Computed values

We ran PET-OMat-S (machine-learned potential) on orthorhombic perovskite BiInO$_3$ [Pna2$_1$, #33] (biaxially strained by +1% in the (010) plane) and found that its lowest ω$_{opt}$(Γ) (< 0 if imaginary) is 60.32 cm-1.
We ran DFT-HSE06 on AlB$_4$N$_5$ [R3m, #160] (pressurized to 20 GPa) and found that its computed E$_g$^dir is 5.412 eV.
We ran DFT-PBEsol on In$_3$MgZr$_2$ [P4/mmm, #123] and found that its V/N is 21.5 Å^3/atom.
We ran DFT-r2SCAN on SrCaSi [P42/mmc] and found that its V/N is 34.0 Å^3/atom. As measured, SrCaSi (Pnma) has a volume of 30.63 Å³/atom (diffraction).
We ran r²SCAN+SOC on HfNNb$_2$ [P4/nmm, #129] (biaxially strained by +2% in the (001) plane) (remark: doubtful: the average over energy may be far from the value at the Fermi level itself, and can even change the other way) and found that its D(E) averaged from about 0.2 eV below to about 0.2 eV above E$_F$ is 0.646 states/eV per atom.
We ran DFT-HSE06 on orthorhombic NiSi [Pnma, #62] (-3% [001] uniaxial strain) and found that its V/N is 11.7 Å^3/atom. In the lab, unstrained NiSi (Pnma) shows a volume of 12.10 Å³/atom (diffraction).
When MgAg2GeS4 [I-4] is calculated with DFT-r2SCAN (remark: without LO-TO splitting), the highest optical phonon frequency at Γ is 375 cm-1.
When LiBa2CuAs2 [P-6m2] (on the lattice of LiBa2CuSb2) is calculated with MVS, the computed VBM–CBM gap is 0.88 eV.
We ran PET-OMat-S (machine-learned potential) on Sn4SSeTe2 [R3m] (+3.6% biaxial strain in the (11-20) plane, other dimensions held) (remark: doubtful: the cells may differ in a second way, such as a distortion that only some of them made, so their differences needn't come from the stated change) and found that its lowest ω$_{opt}$(Γ) (< 0 if imaginary) is 26.01 cm-1.
We ran RPA@r²SCAN on C$_4$HfSi$_2$W [P3m1, #156] and found that its formation energy from the elements is 0.09 eV per atom.
When LaHfAs [P4/nmm] is calculated with DFT-HSE06, the lowest ω$_{opt}$(Γ) (< 0 if imaginary) is 91.90 cm-1.
We ran DFT-PBEsol on ZrCuGe [P63/mmc] and found that its computed VBM–CBM gap is 0.00 eV.
When ordered ReSSe$_{0.5}$Te$_{0.5}$ [P3m1, #156] is calculated with rVV10, the D(E) averaged from about 0.2 eV below to about 0.2 eV above E$_F$ is 0.747 states/eV per atom, the G$_{VRH}$ is 24.11 GPa, the aggregate Young's modulus Y (VRH) is 62.68 GPa, the single-crystal elastic constant C11 is 141.2 GPa, the single-crystal elastic constant C12 is 16.94 GPa and the single-crystal elastic constant C13 is 31.90 GPa.
We ran DFT-HSE06 on K$_2$NiO$_2$S$_2$Sr$_2$ [I4/mmm, #139] (remark: doubtful) and found that its computed VBM–CBM gap is 1.21 eV.
When Hg$_6$MgSe$_5$Te$_2$ [R3m, #160] (biaxially strained by -1.6% in the (0001) plane) is calculated with DFT-PBEsol (remark: without LO-TO splitting), the highest optical phonon frequency at Γ is 306 cm-1.
We ran DFT (LDA) on BaIrNiAu [R3m] and found that its V/N is 21.9 Å^3/atom.
When Rh$_3$Ru [Pm$\bar{3}$m, #221] is calculated with DFT-PBEsol, the bulk modulus B is 310 GPa.
We ran DFT-PBEsol on C$_5$Ta$_2$W$_3$ [P$\bar{6}$m2, #187] and found that its room-temperature resistivity is 26.9 micro-ohm cm.
We ran r²SCAN+D4 on KS$_8$ [I4/mmm, #139] and found that its formation energy from the elements is -0.22 eV per atom.
We ran DFT-r2SCAN on ordered In$_{0.6}$Al$_{0.4}$Sb [I$\bar{4}$m2, #119] and found that its computed VBM–CBM gap is 0.70 eV.
We ran rev-vdW-DF2 on Se$_6$TaTe$_2$Ti$_3$ [P2/m, #10] (remark: doubtful: it includes the strain energy of another functional's geometry) and found that its formation energy from the elements is -0.94 eV per atom.
We ran DFT-HSE06 on CHfSbTa [P6$_3$mc, #186] (at the lattice parameters of HfZrCSb) and found that its computed VBM–CBM gap is 0.00 eV.
We ran DFT-PBEsol on KLaTe2 [R-3m] and found that its lowest ω$_{opt}$(Γ) (< 0 if imaginary) is 87.89 cm-1, its orientation-averaged phonon thermal conductivity at 300 K is 2.285 W/(m K), its in-plane (⊥ c) lattice thermal conductivity at 300 K is 2.749 W/(m K), its c-axis component of the lattice thermal conductivity tensor at 300 K is 1.357 W/(m K) and its direction-averaged lattice contribution to the thermal conductivity at 300 K with every element isotopically pure is 2.319 W/(m K).
We ran DFT-r2SCAN on Ruddlesden-Popper Ba2SnO4 [I4/mmm] (+1% uniaxial strain along [110]) and found that its lattice parameter a is 4.176 Å, its c is 13.27 Å, its density is 6.564 g/cm3, its ⟨d$_{NN}$⟩ is 2.234 Å, its minimum distance from Sn to its nearest neighbors is 2.062 Å and its distance from Sn to its farthest first-shell neighbor is 2.088 Å. In experiments on Ba2SnO4 (I4/mmm), the density is 6.4 g/cm³ (nanostructure, experimental, nanocrystalline powder, hydrostatic in toluene). In experiments on unstrained Ba2SnO4 (I4/mmm), a = 4.141, c = 13.283 Å (powder).
We ran DFT-PBEsol on Hf2MoSi6 [C222] and found that its bulk modulus B is 167 GPa.
When ordered Sc$_{0.6}$Al$_{0.4}$N [R$\bar{3}$m, #166] (biaxially strained by +1% in the (0001) plane) is calculated with DFT-HSE06, the computed E$_g$^dir is 2.811 eV, the strain energy per atom is 3.570 meV per atom and the mean in-plane stress σ$_∥$ (positive = tensile) is 5.595 GPa.
When Mg2AuGaSe4 [I-42m] (at 6 GPa) is calculated with DFT-PBEsol, the lowest ω$_{opt}$(Γ) (< 0 if imaginary) is -32.96 cm-1.
When TaRu [P4/nmm] is calculated with DFT-HSE06, the V/N is 15.8 Å^3/atom. In the lab, TaRu (P4/mmm) shows a volume of 15.79 Å³/atom (diffraction).
When Fe$_2$MnNi$_3$ [P2/m, #10] is calculated with rVV10+SOC, the D(E) averaged from about 0.2 eV below to about 0.2 eV above E$_F$ is 1.037 states/eV per atom, the highest spin moment of any atom is 2.376 Bohr magnetons and the magnitude of the largest atomic orbital magnetic moment is 0.044 Bohr magnetons.
We ran DFT-PBEsol on Nb$_2$Ta$_2$Ti [C2/m, #12] and found that its bulk modulus B is 177 GPa.
When Rb$_2$Te$_5$ [C2/m, #12] is calculated with PET-OMAD-S (machine-learned potential), the V/N is 37.4 Å^3/atom.
We ran HISS+SOC on CsAgCdO2 [C2/m] and found that its computed E$_g$^dir is 1.823 eV.